First-principles data

scheelite-type ScVO4 (I41/a), Mn substituting for V, 1 in 4 / r²SCAN / unit-cell parameter a: 4.838 Å / lattice parameter c: 10.64 Å / mean dopant–neighbour distance over the 4 closest atoms: 1.701 Å / volume change per atom: -0.351 %
BaIn2Te4 (P4/nbm) / r²SCAN / unit-cell parameter a: 8.682 Å / lattice parameter c: 7.191 Å
LaZr2NbO8 (C2) / r²SCAN / unit-cell parameter a: 7.484 Å / lattice parameter b: 10.72 Å / lattice parameter c: 5.292 Å
WFePd6 (P4/mmm) / r²SCAN / unit-cell parameter a: 3.895 Å / lattice parameter c: 7.728 Å
Cu2ZnSiSe3Te (Cm) / r²SCAN / unit-cell parameter a: 8.016 Å / lattice parameter b: 7.932 Å / lattice parameter c: 6.886 Å
2H-niobium disulphide, Rh on the Nb site (Rh_{Nb}), substitution level 1/8 / rVV10 / unit-cell parameter a: 3.355 Å / lattice parameter c: 12.01 Å / mean dopant–neighbour distance over the 6 closest atoms: 2.475 Å / volume change per atom: -1.097 %
YPSe4, two-dimensional structure / r²SCAN / unit-cell parameter a: 6.685 Å / lattice parameter b: 6.913 Å / thickness t measured between outermost atomic centres: 5.503 Å
Pd3NiGa4 (R3), Au on the Ni site (Au_{Ni}), substitution level 1/4 / r²SCAN / unit-cell parameter a: 6.903 Å / lattice parameter c: 8.388 Å / mean dopant–neighbour distance over the 13 closest atoms: 2.846 Å / volume change per atom: 1.792 %
Pb6SnSe2Te5 (I4mm), As on the Te site (As_{Te}) (site 1 of 5), 20% As-doped / r²SCAN / unit-cell parameter a: 4.472 Å / lattice parameter c: 44.66 Å / mean dopant–neighbour distance over the 6 closest atoms: 3.093 Å / volume change per atom: -4.361 %
LiBeAs (P63mc) / r²SCAN / unit-cell parameter a: 3.854 Å / lattice parameter c: 6.244 Å
HfCoIn5 (P4/mmm), Cd on the In site (Cd_{In}) (12-fold site), substitution level 1/20 / r²SCAN / unit-cell parameter a: 4.465 Å / lattice parameter c: 7.221 Å / mean dopant–neighbour distance over the 12 closest atoms: 3.113 Å / volume change per atom: -0.596 %
Y6Pt13Ga4 (Im-3m), Zn substituting for Pt (next to 6 Y), 1 in 26 / r²SCAN / unit-cell parameter a: 9.507 Å / mean dopant–neighbour distance over the 6 closest atoms: 2.914 Å / volume change per atom: 0.304 %
2H-TaS2 (P63/mmc) / r²SCAN+D3(BJ) / unit-cell parameter a: 3.318 Å / lattice parameter c: 12.11 Å [experimental value: a = 3.314 Å (hexagonal)]
pseudowollastonite-type strontium metasilicate, In on the Sr site (In_{Sr}) (site 2 of 2), substitution level 1/6 / HSE / unit-cell parameter a: 12.27 Å / lattice parameter b: 7.183 Å / lattice parameter c: 10.93 Å / volume change per atom: -0.378 %
Sr2CoO2Cl2 (I4/mmm) / r²SCAN / unit-cell parameter a: 4.039 Å / lattice parameter c: 15.25 Å [experimental value: a = 4.063, c = 15.125 Å (powder X-ray diffraction)]
Pt4S4Se3Te (P3m1), Ga on the Pt site (Ga_{Pt}) (next to 6 Se), substitution level 1/12 / rVV10 / unit-cell parameter a: 3.759 Å / lattice parameter c: 20.48 Å / mean dopant–neighbour distance over the 6 closest atoms: 2.619 Å / volume change per atom: -0.779 %
Cs2PdTe2 (Pbam) / HSE / unit-cell parameter a: 7.051 Å / lattice parameter b: 13.40 Å / lattice parameter c: 4.090 Å / density ρ: 5.393 g/cc / mean NN distance: 2.955 Å / average bond length from Te to its 2 closest atoms: 2.661 Å
antiperovskite Sr3SnO (Pm-3m), As substituting for Sn, 14.3% As / r²SCAN / unit-cell parameter a: 5.125 Å / mean dopant–neighbour distance over the 12 closest atoms: 3.622 Å / volume change per atom: -1.240 %
Sb3Te2Se2 (C2/m), S on the Te site (S_{Te}), 25% S-doped / r²SCAN / unit-cell parameter a: 14.32 Å / lattice parameter b: 4.112 Å / lattice parameter c: 7.434 Å / mean dopant–neighbour distance over the 4 closest atoms: 2.872 Å / volume change per atom: -1.472 %
Ca2MgAg4Al3 (P-4m2) / r²SCAN / unit-cell parameter a: 4.398 Å / lattice parameter c: 11.04 Å
Ca2Cu4SiGe (P-3m1), Pd on the Cu site (Pd_{Cu}) (next to 3 Cu and 3 Si), substitution level 1/16 / r²SCAN / unit-cell parameter a: 4.123 Å / lattice parameter c: 9.892 Å / mean dopant–neighbour distance over the 6 closest atoms: 2.535 Å / volume change per atom: 0.690 %
RhPd2Cu9 (P4/mmm), Pt substituting for Pd, 1 in 8 / r²SCAN / unit-cell parameter a: 3.658 Å / lattice parameter c: 11.04 Å / mean dopant–neighbour distance over the 12 closest atoms: 2.598 Å / volume change per atom: 0.083 %
Ti2Sn3Se10 (P-1) / rVV10 / unit-cell parameter a: 3.778 Å / lattice parameter b: 9.050 Å / lattice parameter c: 11.91 Å
Cs2NaFeBr6 (I4/mmm), Rb on the Cs site (Rb_{Cs}), substitution level 1/6 / r²SCAN (remark: not the ground state) / unit-cell parameter a: 7.730 Å / lattice parameter c: 10.93 Å / mean dopant–neighbour distance over the 12 closest atoms: 3.849 Å / volume change per atom: -0.516 %
Sn4Ge3Si3 (Imm2), As on the Sn site (As_{Sn}) (site 2 of 4), 25% As-doped / r²SCAN / unit-cell parameter a: 4.269 Å / lattice parameter b: 4.194 Å / lattice parameter c: 28.70 Å / mean dopant–neighbour distance over the 4 closest atoms: 2.503 Å / volume change per atom: -2.959 %
thortveitite-type scandium pyrogermanate (C2/m), Sn on the Sc site (Sn_{Sc}), substitution level 1/6 / HSE / unit-cell parameter a: 6.625 Å / lattice parameter b: 8.733 Å / lattice parameter c: 4.909 Å / mean dopant–neighbour distance over the 6 closest atoms: 2.271 Å / volume change per atom: 1.188 %
MgHg2S3 (Cmc21) / r²SCAN / unit-cell parameter a: 12.36 Å / lattice parameter b: 7.144 Å / lattice parameter c: 6.748 Å
Cd4Zn3Te7 (Imm2) / HSE / unit-cell parameter a: 4.502 Å / lattice parameter b: 4.502 Å / lattice parameter c: 44.94 Å
Ag4InBi (F-43m) / r²SCAN / unit-cell parameter a: 7.956 Å
Cr8Rh (I4/mmm) / r²SCAN / unit-cell parameter a: 8.594 Å / lattice parameter c: 2.849 Å
In7AlSb8 (Amm2) / r²SCAN / unit-cell parameter a: 9.204 Å / lattice parameter b: 9.207 Å / lattice parameter c: 12.99 Å
AuCu3 (P63/mmc), Ag substituting for Cu, 1 in 18 / r²SCAN / unit-cell parameter a: 5.322 Å / lattice parameter c: 4.350 Å / mean dopant–neighbour distance over the 12 closest atoms: 2.702 Å / volume change per atom: 2.000 %